DFT results

r²SCAN+U predicts that AgCeFr2I6 (Fm-3m) has a theoretical direct band gap of 2.03 eV and a theoretical fundamental gap including spin–orbit effects of 1.99 eV. HSE06 predicts that K6OTe2 (P-3m1) has a theoretical direct band gap of 2.65 eV, a theoretical fundamental gap including spin–orbit effects of 2.49 eV and a theoretical smallest direct gap including spin–orbit coupling (SOC) of 2.49 eV. r2SCAN gives RbH3Cl4 (R-3c) a theoretical direct band gap of 6.39 eV. HSE06 predicts that La2Li2Sb2S (I4/mmm) has a theoretical direct band gap of 0.08 eV and a theoretical fundamental gap including spin–orbit effects of 0.00 eV. HSE06 gives NpBiK2S4 (P2/m) a theoretical direct band gap of 1.77 eV. HSE06 predicts that VNaRb2I6 (C2/m) has a theoretical direct band gap of 1.91 eV and a theoretical fundamental gap including spin–orbit effects of 1.62 eV. GW (G₀W₀@r²SCAN) gives half-Heusler BiNiY a theoretical direct band gap of 1.03 eV, a Z_VBM of 0.76, a quasiparticle renormalization factor Z at the CBM of 0.71 and a theoretical smallest direct gap including spin–orbit coupling (SOC) of 0.91 eV. HSE06 predicts that SnGe2Se3 (P3m1) has a theoretical direct band gap of 0.48 eV, a theoretical fundamental gap including spin–orbit effects of 0.40 eV and a theoretical smallest direct gap including spin–orbit coupling (SOC) of 0.46 eV. HSE06 predicts that C22H36CuN6O12 (P-1) has a theoretical direct band gap of 3.82 eV. HSE06 gives Na3As (trisodium arsenide) (P6_3/mmc) a theoretical direct band gap of 0.74 eV and a theoretical fundamental gap including spin–orbit effects of 0.67 eV. HSE06 gives RuNiBi2O6 (P2_1/c) a theoretical direct band gap of 2.03 eV. HSE06 predicts that W2Rb3CsS8 (P-3m1) has a theoretical direct band gap of 2.97 eV, a theoretical fundamental gap including spin–orbit effects of 2.87 eV and a theoretical smallest direct gap including spin–orbit coupling (SOC) of 2.96 eV. HSE06 predicts that AgCrGeSe3 (Cmcm) has a theoretical direct band gap of 1.57 eV. HSE06 gives C8H15NO6 (P1) a theoretical direct band gap of 5.35 eV and a theoretical fundamental gap including spin–orbit effects of 5.18 eV. HSE06 gives Fe2MoO4 (molybdenum ferrite) (C2/m) a theoretical direct band gap of 1.75 eV. HSE06 gives FrTlS2O8 (R-3) a theoretical direct band gap of 4.40 eV, a theoretical fundamental gap including spin–orbit effects of 4.25 eV and a theoretical smallest direct gap including spin–orbit coupling (SOC) of 4.37 eV. r²SCAN+rVV10 predicts that NbCs2SeBr5 (I4mm) has a theoretical direct band gap of 1.52 eV. GW (G₀W₀@r²SCAN) predicts that NbNd2KO6 (C2/m) (remark: 4f levels left out) has a theoretical direct band gap of 5.83 eV, a Z_VBM of 0.76 and a quasiparticle renormalization factor Z at the CBM of 0.83. r2SCAN predicts that CrAgF7 (Pnma) has a theoretical direct band gap of 0.68 eV. r2SCAN predicts that PrHo3S6 (P21/m) (remark: 4f levels left out) has a theoretical direct band gap of 1.32 eV. GW (G₀W₀@r²SCAN) gives BeZnO2 (I-42d) a theoretical direct band gap of 5.48 eV, a Z_VBM of 0.79, a quasiparticle renormalization factor Z at the CBM of 0.84, a theoretical fundamental gap including spin–orbit effects of 5.48 eV and a theoretical smallest direct gap including spin–orbit coupling (SOC) of 5.48 eV. r2SCAN predicts that Fr6Be8O11 (P-1) has a theoretical direct band gap of 2.98 eV, a theoretical fundamental gap including spin–orbit effects of 2.87 eV and a theoretical smallest direct gap including spin–orbit coupling (SOC) of 2.99 eV. HSE06 predicts that Ca2P (I4/mmm) has a theoretical direct band gap of 0.29 eV, a theoretical fundamental gap including spin–orbit effects of 0.29 eV and a theoretical smallest direct gap including spin–orbit coupling (SOC) of 0.29 eV. HSE06 gives Tl2TeI6 (P2_1/c) a theoretical direct band gap of 2.16 eV, a theoretical fundamental gap including spin–orbit effects of 1.82 eV and a theoretical smallest direct gap including spin–orbit coupling (SOC) of 1.87 eV. As measured, Tl2TeI6 (P21/c) has an optical gap of 1.47 eV (optical). HSE06 predicts that BaSr2As2O8 (R-3m) has a theoretical direct band gap of 6.15 eV and a theoretical fundamental gap including spin–orbit effects of 6.09 eV. HSE06 predicts that V6O11 (Cmcm) has a theoretical direct band gap of 0.86 eV. HSE06 predicts that C13H13NOS (Pc) has a theoretical direct band gap of 4.33 eV and a theoretical fundamental gap including spin–orbit effects of 4.30 eV. r²SCAN+rVV10 predicts that C2H5KN3O4PS (P-1) has a theoretical direct band gap of 4.28 eV. r2SCAN predicts that SrBaH3Br (P3m1) has a theoretical direct band gap of 2.87 eV. r²SCAN+rVV10 predicts that CsTcHCl6 (Cm) has a theoretical direct band gap of 1.88 eV. HSE06 gives CdNpO8Te2 (C2/m) a theoretical direct band gap of 3.50 eV. HSE06 gives ZnF2 (zinc(II) fluoride) (Pbcn) a theoretical direct band gap of 6.28 eV and a theoretical fundamental gap including spin–orbit effects of 6.26 eV. When ZnF2 (P42/mnm) is measured, the band gap is 7.0 eV.